Simulation summary

orthorhombic ScNiSi$_2$ [No. 71] by DFT-r2SCAN → bulk modulus 136 GPa
ZrBi [Cmcm] by DFT-PBE → bulk modulus 84 GPa
rhombohedral MoCrB$_4$ [No. 166], no spin by DFT-r2SCAN → bulk modulus 295 GPa
Mn2RuPt [I4/mmm] by DFT-r2SCAN → bulk modulus 187 GPa
BaRhPdZn3 [P-6m2] by DFT-r2SCAN → bulk modulus 86 GPa
rhombohedral NaBe$_2$(BO$_3$)F$_2$ [No. 155] by r2SCAN+rVV10 → bulk modulus 59 GPa
rhombohedral CaMo$_2$B$_6$ [No. 166] by DFT-PBE → bulk modulus 214 GPa
tetragonal NaLiHgO$_2$ [No. 129] by DFT-r2SCAN → bulk modulus 52 GPa
trigonal ordered Rb$_{0.5}$K$_{1.5}$NiC$_2$ [No. 164] by r2SCAN+rVV10 → bulk modulus 40 GPa
cubic Pa$_3$Ni$_3$Sb$_4$ [No. 220], no spin by r2SCAN+rVV10 → bulk modulus 132 GPa
hexagonal EuIn$_2$As$_2$ [No. 194] by r2SCAN+rVV10 → bulk modulus 54 GPa
cubic KF [No. 225], no spin by r2SCAN+rVV10 → bulk modulus 38 GPa [experiment: KF (rock salt, Fm-3m): bulk modulus = 30.89 GPa (300 K, isothermal, from single-crystal constants, ultrasonic pulse)]
tetragonal CsN$_3$ [No. 140] by r2SCAN+rVV10 → bulk modulus 21 GPa [experiment: bulk modulus = 18 GPa (powder, 295 K, synchrotron XRD in a diamond anvil cell)]
monoclinic Tl$_3$Hg$_3$ScO$_3$ [No. 12] by r2SCAN+rVV10 → bulk modulus 27 GPa
Cs2Ag2TiS4 [P42/mcm] by r2SCAN+rVV10 → bulk modulus 30 GPa
orthorhombic PdAu$_2$O$_4$ [No. 71] by r2SCAN+rVV10 → bulk modulus 105 GPa
orthorhombic Li$_2$Ga [No. 63] by DFT-PBE → bulk modulus 33 GPa
tetragonal KCaRu4As4 (potassium calcium ruthenium arsenide) [P4/mmm] by DFT-r2SCAN → bulk modulus 65 GPa
HgAuI3 [Cc], no spin by r2SCAN+rVV10 → bulk modulus 12 GPa
orthorhombic La$_2$Au$_2$ZnGe [No. 59], no spin by DFT-r2SCAN → bulk modulus 80 GPa
tetragonal Pd$_2$InBi [No. 123] by DFT-r2SCAN → bulk modulus 106 GPa
LiTaN2 [I41/amd] by DFT-r2SCAN → bulk modulus 209 GPa
hexagonal BaSn$_2$P$_2$ [No. 194], no spin by DFT-r2SCAN → bulk modulus 45 GPa
Eu4Be3Si3F2 [R3m] by DFT-r2SCAN → bulk modulus 68 GPa
hexagonal Y$_2$ReOs$_3$ [No. 194], no spin by DFT-PBE → bulk modulus 210 GPa
hexagonal intermetallic SmNi3Sn2 [P6/mmm] by DFT-PBE → bulk modulus 106 GPa
tetragonal CuNi$_4$O$_5$ [No. 87] by DFT-r2SCAN → bulk modulus 211 GPa
cubic SrPtB [No. 198] by DFT-r2SCAN → bulk modulus 104 GPa
hexagonal NaLaZn$_2$Sn$_2$ [No. 194] by DFT-r2SCAN → bulk modulus 42 GPa
orthorhombic Nb$_2$N$_3$ [No. 62] by DFT-PBE → bulk modulus 305 GPa [experiment: bulk modulus = 300 GPa (compression in a diamond anvil cell)]
beta-Rb$_2$C$_2$O$_4$ by r2SCAN+rVV10 → bulk modulus 37 GPa
TbPd2Ge [Pnma] by DFT-PBE → bulk modulus 117 GPa